With DFT (PBEsol), we obtain for the (010) surface of zirconium titanium silicide ZrTiSi₂ (P2₁/m, No. 11) (3.7 Å thin film) an electron work function of 4.09 eV.

Calculations on K(001) surface (Im-3m, No. 229) (7.8 Å thin film) with AM05 yield an electron work function of 2.04 eV. In experiments on K (Im-3m), the work function is 2.29 eV.

Calculations on tetragonal CrB(110) surface (5.1 Å thin film) with DFT (r2SCAN) yield an electron work function of 5.04 eV. Measurements on CrB (Cmcm) find a work function of 3.02 eV (extrapolated to 0 K from linear high-temperature dependence).

Calculations on intermetallic TaNi₂(110) surface (I4/mmm, No. 139) (6.7 Å thin film) with DFT (PBE) yield an electron work function of 4.63 eV.

Calculations on B1 CdO(001) surface (7.1 Å thin film) with BLYP (remark: doubtful) yield an electron work function of 4.75 eV.

Calculations on the (11-20) surface of cobalt platinum silicide CoPtSi₄ (R-3m, No. 166) (5.8 Å thin film) with DFT (PBEsol) yield an electron work function of 4.94 eV.

With WC, we obtain for L10 NiCu(110) surface (P4/mmm, No. 123) (10.5 Å thin film) an electron work function of 4.86 eV.

Calculations on the (110) surface of manganese iron boride MnFeB₈ (P2/m, No. 10) (7.5 Å thin film) with DFT (PBE) yield an electron work function of 4.95 eV.